DFT results

Within CHGNet 0.3.0 (machine-learned potential), monoclinic HfO2 in #14 is found to have a cell volume per atom of 11.7 Å³ per atom. As measured, it has a volume of 11.53 Å³/atom (diffraction).

Within r2SCAN, ZrTiSi2 in Pmn21 (remark: doubtful: it includes the strain energy of another functional's geometry) is found to have a formation enthalpy of -0.87 eV atom⁻¹.

the Al3PAs2 (11-20) surface in #156 (4.0 Å film) was studied in PBE, where its electron affinity (EA) equals 3.72 eV.

Within vdW-DF-cx, 2H-WSSe in #186 is found to have a cell volume per atom of 19.1 Å³ per atom.